Compound, Symmetry, System, Method, Remark, Result, measured
NdZnAsO, "P4/nmm, no. 129", "gap: HSE06, wavelength: 589, thickness: 500", "r2SCAN with independent particles and HSE06's gap, where absorption reaches 1 per μm", 1.22 eV above the gap, photon energy at which absorption reaches 1 per μm 2.83 eV, -
AcWN3 (actinium tungsten nitride), "R3c, no. 161", (02-21) face, r2SCAN+rVV10, may be polar, surface energy 1.9 J/m2, -
MoTe2, P-62c, -, r2SCAN+D4, -, density 7.16 g/cm³; energy above competing phases 17 meV/atom, MoTe2 (P63/mmc): density 7.7 g/cm³
Ti2TaZnC2 (titanium tantalum zinc carbide), "P6_3/mmc, no. 194", -, r2SCAN, -, net magnetic moment 0.0 μB/atom, -
indium(II) telluride (InTe), "C2/m, no. 12", -, r2SCAN, -, calculated least direct gap 1.45 eV; calculated band gap with spin-orbit coupling 1.36 eV, "InTe (I4/mcm): band gap 0.22 eV (polycrystal, optical absorption); InTe (tetragonal TlSe-type, I4/mcm): band gap 0.4 eV (77 K, scanning tunnelling spectroscopy)"
Ca3Al2Si3O12 garnet, -, -, HSE06, -, volume 10 Å³/atom, "volume 10.40 Å³/atom (298 K, diffraction)"
OsSi2P4, "Pc, no. 7", -, r2SCAN, -, electronic permittivity by r2SCAN 13.69, -
K2HgSiO4, I-4, -, HSE06, -, calculated least direct gap 3.83 eV; calculated band gap with spin-orbit coupling 3.23 eV, -
Zn7Ge(SH)8Cl8, "P1, no. 1", (001) face, r2SCAN, -, surface energy 0.2 J/m2, -
La5Au2Bi3Sb2 (lanthanum gold bismuth antimonide), "P-3m1, no. 164", (01-14) face, RPBE, "on (01−14), next to Au and La", barrier to splitting gaseous H2 in RPBE 0.18 eV; transition-state energy for splitting H2 in RPBE 0.18 eV; energy of H2's fragments side by side in RPBE -0.09 eV, -
Mg6Hg2Ti4O7, P-3m1, -, r2SCAN, -, largest atomic moment 0.42 μB; magnetisation 0.00 T; size of the spin polarisation at Fermi level 0.00 %; lead of parallel spins over the best other order -5 meV per magnetic atom, -
magnesium chromate(VI) (MgCrO4), "Pnma, no. 62", -, r2SCAN, -, shear modulus 27 GPa; Young's modulus 63 GPa, -
Ti5Pd25Te8 (titanium palladium telluride), "I4/m, no. 87", -, PBEsol, -, volume 19 Å³/atom, -
Pt9Al, P-1, (201) surface, r2SCAN, -, surface energy 1.6 J/m2, -
Cu11Au7Si2, C2, (201) surface, r2SCAN, -, surface energy 1.2 J/m2, -
BeGeN2, "Pna2_1, no. 33", C_{N}, "the study of a defect (r2SCAN, along one configuration coordinate)", -, room-temperature width of the acceptor's emission band 0.64 eV; defect's Huang-Rhys factor 9.5, -